Computed values

GaAlNAs (P222_1, #17), (010) in-plane biaxial strain of +2%, no out-of-plane cell relaxation / N12-SX (remark: doubtful: the average over energy may be far from the value at the Fermi level itself, and can even change the other way) / DOS near E_F (about ±0.2 eV): 0.062 states/eV per atom
NaCuHgSnSe4 (I-4), -1.2% biaxial strain in the (110) plane / SevenNet-0 (machine-learned potential) / energy relative to the unstrained structure: 1.259 meV atom⁻¹ / mean biaxial stress (tension positive): -0.564 GPa
NiCu5 (P2/m, #10) / optB86b-vdW (remark: doubtful: it includes the strain energy of another functional's geometry) / formation enthalpy: 0.00 eV/atom
magnetite (Fe3O4) (Fd-3m), +3% uniaxial strain along [001] / HSE06 hybrid DFT / mean atomic volume: 10.9 Å³ per atom; vs expt.: unstrained Fe3O4 (Fd-3m): volume 10.58 Å³/atom (diffraction)
InGaTe3 (Cmc21), +4.5% uniaxial strain along [100] / PET-MAD-S 1.6+D3(BJ) (machine-learned potential) (remark: without LO-TO splitting) / highest phonon wavenumber at q = 0 (without LO–TO splitting): 230 cm-1
Mo2SSeTe2 (R3m, #160) / DFT-LDA (remark: without LO-TO splitting) / highest phonon wavenumber at q = 0 (without LO–TO splitting): 416 cm-1
CaMgLaAg (P4mm, #99) / r2SCAN meta-GGA / DOS near E_F (about ±0.2 eV): 0.811 states/eV per atom / isotropically averaged Drude plasma energy: 3.494 eV / free-carrier plasma energy in the ab plane: 3.916 eV / bare c-axis plasma frequency ω_p,c: 2.442 eV / product of resistivity and electron mean free path, averaged over directions: 17.60 10⁻¹⁶ Ω m² / basal-plane ρλ: 13.85 10⁻¹⁶ Ω m²
Ge2Sc2S2Te3 (R3m, #160) / OFR2 (remark: doubtful: it includes the strain energy of another functional's geometry) / formation enthalpy: -0.88 eV/atom